Calculated properties

Crystal; Symmetry; System; Theory; Remark; Result; experiment
ZrPt2SSe5; #156; -; r2SCAN+D3(BJ); -; "density 7.593 g/cm³; mean distance to the nearest neighbour 2.546 Å; lattice constant a 3.707 Å; lattice constant c 16.69 Å; mean distance from the Zr site to its 6 nearest neighbours 2.675 Å"; -
MgFePdPt; #25; -; PET-OMat-S (machine-learned potential); -; "transverse speed of sound in a polycrystal 2.299 km/s; elastic Debye temperature 310.8 K"; -
LiSr2AgP2; P-6m2; -; PBEsol; -; "hole mass (harmonic mean over directions) 0.137 m_e; shear modulus (Hill average) 39.64 GPa; Young's modulus (Hill average) 96.25 GPa; elastic constant C11 129.8 GPa; elastic constant C12 36.82 GPa"; -
Pb2Ti2O5; #47; -; HSE06; -; calculated band gap 0.0 eV; -
FeNi2Te4; #12; -; r²SCAN; -; net magnetic moment 0.2 μB per atom; -
K2TeO2F4; #87; on the lattice of Rb2TeO2F4; PBEsol; -; "shear modulus (Hill average) 7.11 GPa; Young's modulus (Hill average) 17.16 GPa; elastic constant C44 7.84 GPa; transverse speed of sound in a polycrystal 1.502 km/s; elastic Debye temperature 187.2 K"; -
YSn3; #139; -; TM; doubtful: it includes the strain energy of another functional's geometry; formation energy -0.6 eV per atom; YSn3 (Pm-3m): formation enthalpy -209.2 kJ/mol, or -0.5421 eV/atom (calorimetry)
YAu4In; #65; -; r²SCAN; -; "density 13.14 g/cm³; mean distance to the nearest neighbour 2.840 Å; lattice constant a 5.600 Å; lattice constant b 9.403 Å; lattice constant c 4.759 Å; mean distance from the Au site to its first shell of neighbours 2.928 Å"; -
TiRe2S4Se2; #156; at 1 GPa; optB88-vdW; -; density of states within about 0.2 eV of the Fermi level 0.615 states/eV per atom; -
Mg5ZnSe3Te3; #156; +1.5% biaxial strain in the (11-20) plane; TPSSh; -; calculated smallest direct gap 2.327 eV; -
La2Mn2CGa2; #12; -; PET-OMat-S (machine-learned potential); -; lowest optical phonon at the zone centre (negative if imaginary) 74.01 cm⁻¹; -
Ta2Ru; #12; +1.2% uniaxial strain along [100]; HSE06; -; volume 17 Å³ per atom; -
MnCoZn2; #123; -; rMS-RPBEl; -; net magnetic moment 1.2 μB per atom; -
BaSrLaBiO6; #8; on the lattice of BaSrLaTaO6; PBEsol; -; "onset of strong absorption (10 per μm) 3.013 eV; reflectance at 589 nm 16.80 %; refractive index at 589 nm 2.389; extinction coefficient at 589 nm 0.000; refractive index at 193 nm 3.038; extinction coefficient at 193 nm 1.245"; -
Gd2Pt5Si2; #123; -; HSE06; -; "density of states within about 0.2 eV of the Fermi level 0.290 states/eV per atom; spin polarisation near the Fermi level -2.93 %; shear modulus (Hill average) 57.59 GPa; Young's modulus (Hill average) 154.3 GPa; elastic constant C11 211.0 GPa; elastic constant C12 109.8 GPa"; -
Hg7Cu; Cmmm; -; PBEsol; doubtful; mean distance to the nearest neighbour 2.812 Å; -
SiH4; #217; -; rev-vdW-DF2; -; median energy of the optical transitions 8.025 eV; -
HgAl2Te4; #111; -; mBEEF; -; calculated band gap 1.0 eV; -
B4NP2As; #25; -; HSE06+D3(BJ); -; calculated band gap 0.0 eV; -
ramsdellite TiO2; Pnma; -1.5% uniaxial strain along [010]; PBEsol; -; mean electron effective mass 2.38 electron masses; unstrained TiO2 (anatase, I41/amd): electron mass 1 m_e (approximate)
Ag10Te4SeS; #5; at 4.5 GPa; r²SCAN; -; calculated band gap 0.0 eV; -
BaFeCoO6; #149; at 1.5 GPa; PBEsol+SOC; -; net magnetic moment 0.5 μB per atom; -
ZnPb2SnS4; #12; -; LC-ωPBE; doubtful: the step to a band edge, which was taken from another method's bands, may not hold here; calculated band gap 4.6 eV; -
Nb4GaC2P; P-6m2; at 3 GPa; PBEsol; -; volume 14 Å³ per atom; -
HfSnS4; #12; -; HSE06+D3(BJ); -; calculated smallest direct gap 1.575 eV; -
Cu4Zr2Te5S; #8; -; SCAN+rVV10; doubtful: it includes the strain energy of another functional's geometry; formation energy -0.6 eV per atom; -
RbAuF6; #166; -; PBEsol; -; bulk modulus 16 GPa; -
Au4CuSn4; #121; -; MACE-MPA-0 (machine-learned potential); without LO-TO splitting; highest zone-center phonon frequency 178 cm⁻¹; -
ordered W0.75Mo0.25O3; #107; -; HSE06; doubtful; extinction coefficient at 589 nm 0.018; -
TaC2; #191; -; vdW-DF-C09; -; volume 9 Å³ per atom; -
Si5C2Sn3; Cm; -1% uniaxial strain along [010]; r²SCAN; -; "lattice constant a 13.67 Å; lattice constant b 3.279 Å; lattice constant c 10.04 Å; density 4.625 g/cm³; mean distance to the nearest neighbour 2.151 Å; shortest distance from Si to its first shell of neighbours 1.814 Å"; -
Sc5RhPd4; P4/mmm; +1% biaxial strain in the (100) plane; r²SCAN; doubtful; energy relative to the unstrained cell 2.389 meV/atom; -